Computed values

crystal	space group	system	theory	remark	result	measured
MgLu3O	R-3m	on the lattice of MgGd3O	PBEsol	-	mean distance to the closest neighbouring atom 2.606 Å; average Lu-site bond length (2 nearest neighbors) 2.408 Å	-
ZrMo3C2N2	Pmmm	-	r2SCAN	-	mass density 8.344 g/cm³; mean distance to the closest neighbouring atom 2.176 Å; cell length a 3.104 Å; b-axis length 4.478 Å; unit-cell edge length c 6.173 Å; average Mo-site bond length (6 nearest neighbors) 2.199 Å	-
SrMn2Sb2	P-3m1	-1% biaxial strain in the (0001) plane	PBEsol+DMFT	not the ground state	computed bandgap energy 0.00 eV	-
AlGa5N2Sb4	P3m1	-	HSE06	without LO-TO splitting	highest optical phonon frequency at Γ 622 1/cm	-
In2Ga2S3Se	R3m	+1% biaxial strain in the (0001) plane	HSE06+D3(BJ)	-	lowest optical phonon frequency at Γ (imaginary shown as negative) 24.40 1/cm	-
Al2CoY	Cmcm	-	r2SCAN	-	V/N 17.7 Å^3/atom	-
BaTe	P63/mmc	-	PET-OMAD-S (machine-learned potential)	-	GH 15.69 GPa; VRH Young's modulus 39.67 GPa; elastic stiffness constant C11 40.67 GPa; elastic stiffness constant C12 20.02 GPa; elastic stiffness constant C13 16.47 GPa; elastic stiffness constant C33 69.96 GPa	-
K2Ca2SbBi	P4mm	-	HSE06	-	conduction-band effective mass 0.20 m_0	-
ZnCu2GeTe3S	Cm	+3.6% uniaxial strain along [010]	r2SCAN+rVV10	-	energy relative to the unstrained structure 7.411 meV per atom; uniaxial stress σ (positive in tension) 2.660 GPa	-
InCuNi2	I4/mmm	-	PBEsol	-	bulk modulus K 166 GPa	-
hexagonal MoTe2	-	-	DD-r2SCANH	-	computed bandgap energy 1.12 eV	band gap 0.88 eV (2H, 300 K, infrared measurement at ambient conditions)
Sc4As3S	Cmmm	-2% biaxial strain in the (001) plane	PBEsol	-	V/N 18.6 Å^3/atom	-
RbCsAg3AuAs2	Cm	-	r2SCAN+SOC	-	directional harmonic mean hole mass ⟨1/mh*⟩⁻¹ 0.363 m_0	-
Ru5W	P-62m	-	PET-OMAD-S (machine-learned potential)	-	V/N 13.7 Å^3/atom	-
Cd4S2SeTe	Cm	-	optB88-vdW	doubtful: the gap is so narrow that the bands may be inverted	directional harmonic mean hole mass ⟨1/mh*⟩⁻¹ 0.161 m_0	-
WTi2C2Si	P63mc	-	r2SCAN	-	ab-plane electron-phonon resistivity at 300 K 26.11 μΩ cm; c-axis ρe-ph at 300 K 38.01 μΩ cm; e-ph coupling constant 0.458; conduction-electron mean free path at 300 K 7.652 nm	-
SnCoMnTi	F-43m	-	HSE06	-	computed minimum direct band gap 1.360 eV; GH 133.2 GPa; VRH Young's modulus 327.3 GPa; elastic stiffness constant C11 368.4 GPa; elastic stiffness constant C12 117.3 GPa; elastic stiffness constant C44 138.5 GPa	-
BaPbCdO2Cl2	Cm	on the lattice of SrPbCdO2Cl2	DD-r2SCANH	-	computed bandgap energy 4.89 eV	-
Ti3RePt2	P4/mmm	-	PBEsol	without LO-TO splitting	highest optical phonon frequency at Γ 309 1/cm	-
GaV2C MAX phase	-	+3% biaxial strain in the (0001) plane	HSE06	-	V/N 12.0 Å^3/atom	-
RhKTe2	P-3m1	-	PBEsol	-	elastic stiffness constant C13 26.57 GPa; elastic stiffness constant C33 60.18 GPa; elastic stiffness constant C44 21.87 GPa; Poisson's ratio (Voigt–Reuss–Hill average) 0.268; isotropic aggregate VP 3.655 km s⁻¹; polycrystalline shear wave velocity 2.057 km s⁻¹	-
Ta2S5	C2/c	-	PBEsol	-	lowest optical phonon frequency at Γ (imaginary shown as negative) 43.28 1/cm	-
A15 Cr3Si	-	-3.6% biaxial strain in the (110) plane, other dimensions held	r2SCAN	without LO-TO splitting	highest optical phonon frequency at Γ 501 1/cm	-
CdPb2SeSTe	Cm	-	r2SCAN	-	mass density 7.577 g/cm³; mean distance to the closest neighbouring atom 2.943 Å; cell length a 22.32 Å; b-axis length 4.288 Å; unit-cell edge length c 7.433 Å; lattice parameter β (conventional cell) 109.4 °	-
IrRhAl4	C2/m	-	PBEsol	-	isotropic aggregate VP 6.383 km s⁻¹; polycrystalline shear wave velocity 3.694 km s⁻¹; θD from elastic constants 507.4 K	-
TiSc	Pmma	-	r2SCAN	-	mass density 3.726 g/cm³; mean distance to the closest neighbouring atom 2.931 Å; average distance from Ti to its 12 nearest neighbors 3.070 Å; average distance from Sc to its 12 nearest neighbors 3.104 Å	-
HP1-SiS2	P21/c	+0.8% uniaxial strain along [010]	HSE06+BSE	-	binding energy of the first direct exciton 0.707 eV; n at 589 nm including e–h interaction 2.318	-
Ti2WHfC4	R3m	-	PBEsol	-	DOS within ~0.2 eV of EF 0.259 states/eV per atom; GH 209.1 GPa; VRH Young's modulus 505.9 GPa; elastic stiffness constant C11 566.6 GPa; elastic stiffness constant C12 135.4 GPa; elastic stiffness constant C13 169.6 GPa	-
MgCaSi	Pnma	-	r2SCAN	without LO-TO splitting	highest optical phonon frequency at Γ 301 1/cm	-
CuMnSrP2	I-4m2	-	PET-OMat-S (machine-learned potential)	not the ground state	GH 31.66 GPa; VRH Young's modulus 80.94 GPa; elastic stiffness constant C11 124.9 GPa; elastic stiffness constant C12 43.59 GPa; elastic stiffness constant C13 40.84 GPa; elastic stiffness constant C33 70.13 GPa	-
Y2AsTe	R-3m	-	PBEsol	-	θD from elastic constants 304.6 K	-
Sb3GaSeS3Te2	Cm	-	PET-OMAD-S+D3(BJ) (machine-learned potential)	doubtful: this method may have relaxed the cell to another structure than the given one	bulk modulus K 49 GPa	-